Simulation summary

- Hf2Ru2AsP in P-6, +2% biaxial strain in the (0001) plane: SevenNet-0 (machine-learned potential) atomic volume 16 Å³/atom
- Zr2SrBaO6 in Amm2, (100) biaxial strain, ε = +3%: optB88-vdW computed Eg^dir 3.774 eV
- Ni2Pt3CoSi3 in P3m1: r2SCAN atomic volume 14 Å³/atom
- cinnabar-type HgSe in P3121: PBEsol lowest zone-centre optic mode frequency (negative when imaginary) 25.63 cm^-1
- HfO2 in P42/nmc: PBE (remark: without LO-TO splitting) highest Γ-point phonon frequency 655 cm^-1 [lab value: HfO2 (monoclinic, P21/c): highest zone-centre phonon 774 cm⁻¹ (highest Raman-active mode, Raman spectroscopy)]
- W3O8 in Cmmm: PBE atomic volume 12 Å³/atom
- Al3PBiSb in P3m1: PBEsol ΔHf -0.1 eV atom⁻¹
- ordered Sn0.25Si0.75O2 in P-4m2, at p = 6 GPa: SevenNet-0+D3(BJ) (machine-learned potential) atomic volume 19 Å³/atom
- LuLa3O6 in Cm: PBEsol CBM effective mass 1.37 m_e
- AlGa2InO6 in Cm, (010) biaxial strain, ε = +0.75%: PBEsol unit-cell edge length a 12.35 Å, cell parameter along the b axis 3.079 Å, c-axis length 6.081 Å, density 5.583 g/cc, average nearest-neighbour interatomic distance 1.886 Å, shortest bond length from O to its first coordination sphere 1.824 Å
- PdMn4O5 in P2/m: PBE+U highest spin moment of any atom 4.560 μB
- SnCsClBr2 in P4/mmm: MACE-MPA-0+D3(BJ) (machine-learned potential) incompressibility 21 GPa
- Mg6S5Se in P3m1: PBEsol CBM effective mass 0.24 m_e
- tetragonal PbTiO3 in P4mm: HSE06 computed band gap Eg 3.2 eV
- B2 CsBr: PBE (remark: without LO-TO splitting) highest Γ-point phonon frequency 55 cm^-1 [lab value: highest zone-centre phonon 76.39 cm⁻¹ (measured phonon dispersion)]
- PdLi in P-6m2, ε_biax = +3% in the (10-10) plane, all other strains zero: PET-OMAD-S (machine-learned potential) (remark: without LO-TO splitting) highest Γ-point phonon frequency 351 cm^-1
- B3Al2As5 in C2: PBE orientationally averaged effective hole mass (harmonic average) 0.234 m_e, G_VRH 71.17 GPa, Young's modulus (Voigt–Reuss–Hill average) 171.6 GPa, Poisson's ratio (Hill) 0.205, empirical-model Hv 10.75 GPa
- ZnCd3SeTe3 in R3m: SCAN orientationally averaged effective hole mass (harmonic average) 0.205 m_e
- TiCoZn2 in Fm-3m, on the lattice of TiPdZn2: PW91 computed band gap Eg 0.0 eV
- Zn3CdSe2Te2 in Pm: PET-OMAD-S (machine-learned potential) incompressibility 52 GPa
- ordered AlP0.75As0.25 in Cm: PBE unit-cell edge length a 13.04 Å, cell parameter along the b axis 3.932 Å, c-axis length 6.810 Å, density 2.664 g/cc, average nearest-neighbour interatomic distance 2.392 Å, β angle of the conventional unit cell 100.0 °
- WPtS4 in P-6m2: r2SCAN+rVV10 density of states within about 0.2 eV of the Fermi energy 0.481 states/eV per atom
- Cu2OSe in P-4m2, (001) biaxial strain, ε = -0.8%: PBE density of states within about 0.2 eV of the Fermi energy 0.440 states/eV per atom, average Fermi velocity 4.592 10⁵ m/s, E(ε) − E(0) 0.724 meV per atom, half-trace of the in-plane stress tensor (compression negative) -0.821 GPa
- CrSBr in Pmmn, at 6 GPa: vdW-DF-cx computed band gap Eg 0.0 eV [lab value: CrSBr (Pmmn) at ambient pressure: band gap 1.5 eV (approximate)]